- Sr3Mg8Sc(PO4)8 (P3): PBE0 atomic volume 13.6 Å3/atom
- Zn2SiSe4 (I-4): r2SCAN+rVV10 atomic volume 22.9 Å3/atom
- Li2CdSiSe4 (I-42m): r2SCAN+rVV10 atomic volume 23.5 Å3/atom
- monoclinic Sr8Ca15ZnSb16 (Cm), nonmagnetic calculation: HSEsol atomic volume 35.1 Å3/atom
- rhombohedral Nb3Mo3AlSn (R3): r²SCAN atomic volume 16.9 Å3/atom
- monoclinic ZnRuO4 (P2/c): r²SCAN atomic volume 10.6 Å3/atom
- MgFeTi4O10 (Amm2): r2SCAN+U atomic volume 11.5 Å3/atom
- orthorhombic Y3Pt4Si4 (Immm): r²SCAN atomic volume 17.7 Å3/atom
- triclinic Al7TiW12O48 (P1): r²SCAN atomic volume 15.6 Å3/atom
- triclinic Ca8AlCr7F40 (P-1): r2SCAN+U atomic volume 14.0 Å3/atom
- ZnInGeAs3 (Cm): r²SCAN atomic volume 24.5 Å3/atom
- monoclinic Cu2SiS3 (Cc): r²SCAN atomic volume 17.4 Å3/atom
- trigonal W2Al (P-3m1): r²SCAN atomic volume 15.5 Å3/atom
- 2H-molybdenum disulfide: r2SCAN+D4 atomic volume 18.2 Å3/atom; vs experimental value: volume 17.86 Å³/atom (diffraction)
- orthorhombic Ti4Zn3Ga (Pmmm): r²SCAN atomic volume 15.4 Å3/atom
- monoclinic Ca2Pd2Sn (C2/c): r2SCAN+rVV10 atomic volume 22.5 Å3/atom
- trigonal Ti8Ga4CN3 (P-3m1): r²SCAN atomic volume 13.1 Å3/atom
- tetragonal SrTi7Al24 (P4/mmm): r²SCAN atomic volume 16.4 Å3/atom
- AgBS2 (I-42d): r²SCAN atomic volume 16.1 Å3/atom
- orthoferrite SmFeO3 (Pnma): r2SCAN+U atomic volume 11.7 Å3/atom; vs experimental value: volume 11.63 Å³/atom (diffraction)
- orthorhombic SrCaGe (Pnma): HSE06 atomic volume 30.9 Å3/atom; vs experimental value: volume 30.77 Å³/atom (diffraction)
- KBi2 (Fd-3m): r2SCAN+rVV10 atomic volume 35.3 Å3/atom
- orthorhombic AlTi2O5 (Cmcm): HSE06 atomic volume 10.9 Å3/atom
- monoclinic CuIn5Te8 (C2): HSE06 atomic volume 35.0 Å3/atom
- rhombohedral In4HfSe8 (R3m): r2SCAN+rVV10 atomic volume 26.5 Å3/atom
- PbSe2 (I4/mcm): GGA-PBEsol atomic volume 26.2 Å3/atom
- triclinic La4RhSi5O18 (P1): r²SCAN atomic volume 14.2 Å3/atom
- tetragonal Ag2CdSiTe4 (I-42m): HSE06 atomic volume 31.7 Å3/atom
- tetragonal Y10C3Sb4 (I4/mmm): r²SCAN atomic volume 24.1 Å3/atom
- hexagonal Hf5Ir3 (P6_122): r²SCAN atomic volume 19.0 Å3/atom
- Ag4Cd3Zn (P4/mmm): r²SCAN atomic volume 17.9 Å3/atom
- monoclinic SnS3 (P2_1/m): r2SCAN+rVV10 atomic volume 24.4 Å3/atom